Lithium replacing gallium (Li(Ga)) in wurtzite gallium nitride [No. 186] was studied in hybrid DFT (HSE06), where its emission linewidth at 300 K for electron capture by the -1 charge state equals 0.51 eV.

Within HSE06-D3(BJ)//r2SCAN+rVV10, the reaction PH3(g) → PH2* + H* (dissociative adsorption) at the two atoms of one dimer (bare Si and bare Si) on clean Si(001)-2×1 with a single P atom at the nearest non-bonded equivalent surface site (lateral cell area of 2.36 nm²) (remark: not checked against measurements) is found to have a reaction energy relative to the separated reactants of -2.48 eV.

the dissociation of cyclo[C(CH2)CHCHCHCH]* into cyclo[C(CH2)CCHCHCH]* and H* on the Si-terminated PtSi(011) surface (axes b < a < c) was studied in rev-vdW-DF2 (remark: not checked against measurements), where its ΔEr (each adsorbed species calculated separately) equals 0.45 eV.

The reaction [C5H7O2]* + MoO2Br2 → Br* + [C5H7O2]MoO2Br at a full inhibitor layer of acetylacetone (enol) (bound by Hacac + NH2* → C5H7O2* + NH3; 3.4 per nm²) on amorphous Si3N4 with 4.3 NH2 and 4.3 NH per nm² (1.16 nm² cell, gas at 10 Pa) was studied in transition-state theory on HSE06-D3(BJ)//r2SCAN+rVV10 (remark: not checked against measurements; a higher saddle may lie on the way; its edge-sharing tetrahedra may be unusually reactive; one patch of a glass that a learned potential made; the slab has a lower form; with estimated vibrations), where its log10 of the net turnover frequency in s⁻¹ at 250 °C, neglecting competing reactions equals -25.7, its log10 of the net turnover frequency in s⁻¹ at 400 °C, neglecting competing reactions equals -20.0 and its log10 of the net turnover frequency in s⁻¹ at 550 °C, neglecting competing reactions equals -16.4.

Within RPBE, Ga1 Li2 Rh1 [No. 216] is found to have a lattice constant a of 6.0609 angstrom. In the lab, Ga1 Li2 Rh1 (F-43m) shows a = 6.032 Å.

Within DFT (r2SCAN), an O atom (bonded to 4 In; 2.82 Å from the defect) at an O vacancy (charge +2; the missing O was bonded to 3 In and 1 Ga; nearest metals In at 2.2 Å, Ga at 2.2 Å, In at 2.4 Å, In at 2.7 Å and Zn at 3.0 Å) in a-In–Ga–Zn–O with cation ratio In:Ga:Zn = 4:1:1 (remark: such values missed their lab check; a learned potential made the glass; includes a lasting rearrangement of the glass) is found to have a ¹⁷O quadrupole coupling constant (C_Q) of 3.91 MHz and an asymmetry parameter of the nuclear quadrupole interaction of 0.33.

Within DFT (r2SCAN), an O atom (bonded to 1 In, 1 Ga and 2 Zn; 3.90 Å from the defect) at interstitial H (charge -1; as a hydroxyl; nearest metals Ga at 2.6 Å, Zn at 2.6 Å, Zn at 2.8 Å, In at 2.9 Å and In at 3.1 Å) in amorphous form of InGaZnO4 (remark: not checked against measurements; a learned potential made the glass; metals trap two of the electrons, and in HSE06 such forms are almost never as stable as charge +1; without the cell's charged background, about 0.2 eV higher per unit of positive charge; with the core hole its sign may differ) is found to have an initial-state O 1s core-level binding energy shift relative to the O average in the defect-free film of -0.33 eV and an O 1s binding energy shift in the initial-state approximation, relative to the same atom without the defect of -0.08 eV.

Within r2SCAN+rVV10 on rescaled rev-vdW-DF2 geometries, the Co_Ir defect 1.8 Å below the Ir(100) surface (remark: the same calculation in rev-vdW-DF2 missed its lab check on pure metals; the real surface reconstructs, unlike this one; its moment differs between functionals, so its structure may too) is found to have a substitution energy E_sub (Co from FM bulk Co, Ir to bulk Ir) of 0.08 eV and an E_segr from a like site at 3.8 Å depth to this site (negative if exothermic) of -0.09 eV.

The initial uptake of tetrakis(dimethylamido)hafnium after the inhibitor butanal (100 Pa; a layer with a one-molecule gap in each cell wherever it stays) on adsorbate-free C54-TiSi2(001) with respect to amorphous HfO2 with 6.7 surface OH groups/nm² (precursor pressure of 10 Pa) was studied in transition-state theory on r2SCAN+rVV10 (no better than guessing on published processes) (remark: this method missed its lab check on sticking probabilities; first steps on ideal surfaces, not a film's selectivity; one patch of a glass that a learned potential made; the limits are for a further step that takes 1 s or no time; the slab has a lower form; this approach missed its lab check on selectivity; uptake on HfO2 is rough; uptake on TiSi2(001) is rough), where its lower limit of lg(r_TiSi2(001)/r_HfO2) at 150 °C equals -14.8, its lower limit of lg(r_TiSi2(001)/r_HfO2) at 250 °C equals -14.1, its upper-bound log10 uptake-rate ratio TiSi2(001)/HfO2 at 150 °C equals -12.7 and its upper-bound log10 uptake-rate ratio TiSi2(001)/HfO2 at 250 °C equals -12.4.

Within ωB97M-V/SMD//B3LYP-D4 with 12 explicit outer waters, the aqueous equilibrium [NbO(O2)2(H2O)2]⁻ ⇌ [NbO(O2)2(OH)]²⁻ + H2O + H⁺ (ligand, in any protonation state: peroxide) (remark: this method missed its lab check; the method's mean absolute error on like measurements is 1.6 log units) is found to have an acid ionization constant (pK_a) at 25 °C of 6.0 and a ΔG°_rxn(25 °C) of 34.4 kJ/mol.

Within r2SCAN+rVV10, the reaction [C6H17N2Si]* + Ti(NMe2)4 → NMe2* + [C6H17N2Si]Ti(NMe2)3* (Ti(NMe2)4 = tetrakis(dimethylamido)titanium) at a full inhibitor layer of bis(dimethylamino)dimethylsilane (bound by SiMe2(NMe2)2 → SiC6H17N2* + ½ H2; 1.9 per nm²), less one molecule per cell, on clean Ru(0001) surface (slab cell with a surface area of 1.57 nm²) (remark: not checked against measurements; from a constrained structure, not a true saddle) is found to have an apparent barrier (transition state vs. separated reactants) of 1.37 eV and a barrier height measured from the adsorbed state of 2.56 eV.

Within CCSD(T)//ωB97X-D3(BJ), the gas-phase dissociation SnH2(NHMe2) → SnH(NHMe2) + H (remark: not checked against measurements) is found to have a BDE at 0 K of 2.79 eV.